Computed values

Within r2SCAN meta-GGA, farringtonite Mg3(PO4)2 (No. 14) is found to have a mean atomic volume of 12 Å^3/atom. In experiments on it, the volume is 12.24 Å³/atom (296 K, diffraction).
Within r2SCAN meta-GGA, IrBe2Al (Fm-3m) is found to have a mean atomic volume of 11 Å^3/atom.
Within r2SCAN meta-GGA, the thorium beryllium boride ThBe2B6 (No. 71) is found to have a K_0 of 195 GPa.
Lu6(BO3)4(CO3)2(C2O4) (P21/c) (gap: HSE06, wavelength: 420, thickness: 500) was studied in r²SCAN with independent particles and HSE06's gap, where absorption reaches 1 per μm, where its optical absorption edge taken at α = 1 μm⁻¹ equals 5.32 eV.
BaAl2Ge2O8 (No. 163) was studied in HSE06 hybrid DFT, where its calculated energy band gap equals 5.7 eV.
KMn4SbSe3 (No. 107) was studied in HSE06 hybrid DFT, where its calculated energy band gap equals 0.0 eV.
Within r2SCAN meta-GGA, CoScO3 (R3c) is found to have a net spin moment of 0.0 Bohr magnetons per atom.
the strontium hafnium selenide SrHfSe3 (No. 63) was studied in r²SCAN+rVV10, where its E_f equals -1.9 eV per atom.
Within r²SCAN+rVV10, the potassium lithium selenide KLi3Se2 (No. 31) is found to have a net spin moment of 0.0 Bohr magnetons per atom.
(CF4)(ClF) (R3m) was studied in r²SCAN+rVV10, where its net spin moment equals 0.0 Bohr magnetons per atom.
the potassium hafnium fluoride K2HfF6 (No. 164) was studied in r2SCAN meta-GGA, where its electronic dielectric constant equals 2.09, its lowest optical phonon frequency ω_opt(Γ) equals -50 cm^-1 and its highest Γ-point phonon frequency including LO–TO splitting equals 597 cm^-1.
Within r2SCAN meta-GGA, RbHS (No. 129) is found to have a density of 2.77 g/cc, a decomposition energy ΔE_d (compound minus competing phases) of 25 meV per atom and a cohesive energy per atom of 2.89 eV per atom.
the praseodymium nitride PrN2 (No. 15) was studied in r2SCAN meta-GGA, where its mean atomic volume equals 14 Å^3/atom.
Within r2SCAN meta-GGA, the potassium niobium oxide K2Nb2O5 (No. 123) is found to have an E_f of -2.5 eV per atom.
Within PBEsol with the coupling to phonons, the actinium technetium germanide AcTc4Ge2 (No. 65) is found to have a Sommerfeld constant γ of 14.67 mJ/(mol K²).
Within HSE06 hybrid DFT, RhTeCl (C2/m) is found to have a calculated energy band gap of 1.7 eV. Measurements on it find a band gap of 0.7 eV (295 K, transmission EELS excitation onset).
GeI2 (No. 194) was studied in r²SCAN+D4, where its density equals 5.00 g/cc and its decomposition energy ΔE_d (compound minus competing phases) equals 130 meV per atom.
the magnesium palladium arsenide Mg3Pd4As4 (No. 215) was studied in r2SCAN meta-GGA, where its density equals 6.34 g/cc, its cohesive energy per atom equals 3.45 eV per atom and its DOS at the Fermi level equals 0.576 per eV per atom.
Within DFT (PBE), TiTa2 intermetallic (No. 139) is found to have a mean atomic volume of 18 Å^3/atom.
The (0001) surface of strontium lanthanum titanium oxide SrLa4Ti4O15 (No. 165) was studied in r2SCAN meta-GGA, where its ionization potential (IP) equals 5.5 eV.
Pd4PbSb2As (No. 44) was studied in r²SCAN+rVV10, where its density equals 9.99 g/cc, its decomposition energy ΔE_d (compound minus competing phases) equals 10 meV per atom, its cohesive energy per atom equals 4.08 eV per atom and its DOS at the Fermi level equals 0.38 per eV per atom.
Within HSE06 hybrid DFT, the gold rhenium oxide AuReO4 (No. 63) is found to have a calculated energy band gap of 3.1 eV.
Within strained cells' levels (r²SCAN, without spin-orbit coupling), Mg2GeO4 (No. 91) (temperature: 300, bands: hse06, carriers: electrons, doping: 19) is found to have a deformation potential Ξ of the conduction band of 6.7 eV.
Within r2SCAN meta-GGA, the gold niobium telluride Au3NbTe4 (No. 215) (temperature: 300) is found to have a lattice thermal conductivity along the c axis at 300 K (BTE, r2SCAN) of 2.54 W m-1 K-1.